DFT results

compound & space group & method & result & measured \\
\hline
monoclinic Gd$_2$MoO$_6$ & - & r²SCAN+U & calculated E$_g$ (direct) 2.49 eV; calculated energy gap including spin-orbit interaction 2.48 eV & band gap = 3.28 eV (powder, absorption edge from reflection spectrum) \\
In2SnBr6 & R3 & HSE06+D3 & calculated E$_g$ (direct) 2.60 eV; calculated energy gap including spin-orbit interaction 2.55 eV; ρ 4.48 g/cm³; formation energy with respect to competing phases 105 meV atom⁻¹ & - \\
Zn$_5$In$_2$Te$_8$ & #119 & HSE06 hybrid DFT & calculated E$_g$ (direct) 1.46 eV; calculated energy gap including spin-orbit interaction 1.20 eV & - \\
Ca$_5$VO$_6$ & #12 & HSE06 hybrid DFT & calculated E$_g$ (direct) 3.16 eV & - \\
Zn$_2$InGaO$_5$ & #160 & HSE06 hybrid DFT & calculated E$_g$ (direct) 3.03 eV & Zn2InGaO5 (P63/mmc): band gap = 3.23 eV (powder, optical gap) \\
PdSc$_7$W$_{12}$O$_{48}$ & #1 & HSE06 hybrid DFT & calculated E$_g$ (direct) 2.51 eV & - \\
galena (lead sulphide) & - & r²SCAN+rVV10 & calculated E$_g$ (direct) 0.58 eV & smallest direct gap = 0.41 eV (rocksalt, 300 K, direct) \\
GaCrO$_3$ & #155 & HSE06 hybrid DFT & calculated E$_g$ (direct) 4.92 eV & - \\
K$_5$ScO$_4$ & #59 & HSE06 hybrid DFT & calculated E$_g$ (direct) 3.68 eV & - \\
Li$_2$CaSiO$_4$ (lithium calcium silicate) & #121 & HSE06 hybrid DFT & calculated E$_g$ (direct) 7.70 eV; ρ 2.95 g/cm³; formation energy with respect to competing phases -9 meV atom⁻¹ & - \\
BiSiTe$_3$ & #162 & HSE06 hybrid DFT & calculated E$_g$ (direct) 1.28 eV; calculated energy gap including spin-orbit interaction 0.37 eV & BiSiTe3 (R-3): band gap = 0.25 eV (infrared absorption edge) \\
Pb$_5$Hf$_3$Ti$_2$O$_{15}$ & #8 & HSE06 hybrid DFT & calculated E$_g$ (direct) 3.87 eV; calculated energy gap including spin-orbit interaction 3.62 eV & - \\
Hg$_6$Tl$_2$Te & #15 & HSE06 hybrid DFT & calculated E$_g$ (direct) 0.21 eV; calculated energy gap including spin-orbit interaction 0.00 eV & - \\
SrCaN$_2$ & #12 & HSE06 hybrid DFT & calculated E$_g$ (direct) 1.36 eV; calculated energy gap including spin-orbit interaction 1.23 eV & - \\
CaSnSe2 & R-3m & HSE06 hybrid DFT & calculated E$_g$ (direct) 1.44 eV & - \\
BeCdGe$_2$P$_4$ & #121 & HSE06 hybrid DFT & calculated E$_g$ (direct) 1.07 eV; ρ 4.11 g/cm³ & - \\